formula; symmetry; case; theory; remark; result; experimental value
tantalum pentoxide; No. 65; under uniaxial strain of +2% in the [010] direction; PBE; -; "longest Ta–neighbour distance in the first coordination sphere 2.279 Å; mean strain normal to the load axis -0.563 %"; -
LiBSe2; No. 156; +3% (0001) biaxial strain, out-of-plane dimension fixed; revPBE+D3(BJ); -; calculated band-gap energy 0.00 eV; -
CdAl2Bi2; No. 65; -; MACE-MPA-0 (machine-learned potential); without LO-TO splitting; maximum zone-center phonon frequency (no LO-TO splitting) 227 cm⁻¹; -
Si2CGe; No. 156; +0.8% equibiaxial strain in (11-20); PET-OMat-S (machine-learned potential); -; "energy difference ΔE with respect to the unstrained lattice 1.486 meV per atom; average in-plane stress (σxx + σyy)/2 (tensile > 0) 1.841 GPa"; -
Li2NbAsO6; R-3; -; SevenNet-l3i5 (machine-learned potential); -; bulk elastic modulus 164 GPa; -
PbBi2SnO6; No. 123; -; PBE; -; volume 16.6 Å³/atom; -
TaVN2; No. 174; -; PBE; -; near-Fermi-level density of states (DOS, window half-width ≈ 0.4 eV) 0.246 states/eV per atom; -
VNb2O7; No. 8; -; PBE+U; -; largest local magnetic moment (spin contribution) 1.090 Bohr magnetons; -
ZrSSe; -; atomically thin sheet; PBEsol; doubtful; VBM depth below vacuum 5.74 eV; -
ZrGeN2; R-3m; -; PBE; -; "ρ_calc 6.087 g/cm^3; nearest-neighbor distance averaged over all atoms 2.300 Å; unit-cell parameter a 3.273 Å; unit-cell edge length c 16.93 Å; mean bond length between the Ge site and its 6 nearest neighbours 2.493 Å"; -
CdHgSTe; Pmm2; -; PET-MAD-S 1.6 (machine-learned potential); -; bulk elastic modulus 47 GPa; -
NaLiCl2; No. 38; -; PBEsol; doubtful; hole effective mass (harmonic mean over directions) 1.484 m₀; -
HfMo2N3; No. 187; +2.4% (0001) biaxial strain, out-of-plane dimension fixed; r²SCAN; -; "nearest-neighbor distance averaged over all atoms 2.232 Å; minimum first-shell distance around N 2.220 Å; longest N–neighbour distance in the first coordination sphere 2.281 Å"; -
W2Mo5N7; No. 187; -; PBE; -; calculated band-gap energy 0.00 eV; -
In3SbTe6; R3m; -; LDA; -; formation energy per atom -0.24 eV atom⁻¹; -
WSSe; No. 187; -2.4% (0001) biaxial strain, out-of-plane dimension fixed; PBE+D3(BJ); -; lowest zone-center optical phonon frequency (negative if imaginary) 22.06 cm⁻¹; -
Ba3SrTe4; No. 221; under uniaxial strain of +2% in the [110] direction, other dimensions fixed; MACE-MPA-0 (machine-learned potential); -; "energy difference ΔE with respect to the unstrained lattice 2.843 meV per atom; uniaxial normal stress (compression negative) 1.045 GPa"; -
Ga3InN4; No. 156; -; HSE06; -; calculated band-gap energy 1.86 eV; Ga3InN4 (alloy, P63mc): band gap 2.55 eV (film, 105 nm, 295 K, optical transmission)
PtNi3SiGe3; No. 6; -; r²SCAN; -; mean bond length between the Pt site and its 10 nearest neighbours 2.627 Å; -
HfZrSe4; C2/m; +0.5% biaxial strain in the (100) plane; PBE+D3(BJ); -; "longest Hf–neighbour distance in the first coordination sphere 2.675 Å; relative change in the (100) interplanar spacing -0.195 %"; -
BaSrHf2O6; No. 123; sheared by +3.6% between the [110] and [001] axes; HSE06@PBE; -; calculated lowest direct band-gap energy E_dir 5.480 eV; -
TiCoSi; P-62m; -; RPBE; -; formation energy per atom -0.75 eV atom⁻¹; -
cubic lead titanate; No. 221; relaxed from Pmmm; LDA; -; calculated lowest direct band-gap energy E_dir 1.591 eV; -
BaSrPd4P4; No. 12; -; PET-OMAD-S (machine-learned potential); without LO-TO splitting; maximum zone-center phonon frequency (no LO-TO splitting) 340 cm⁻¹; -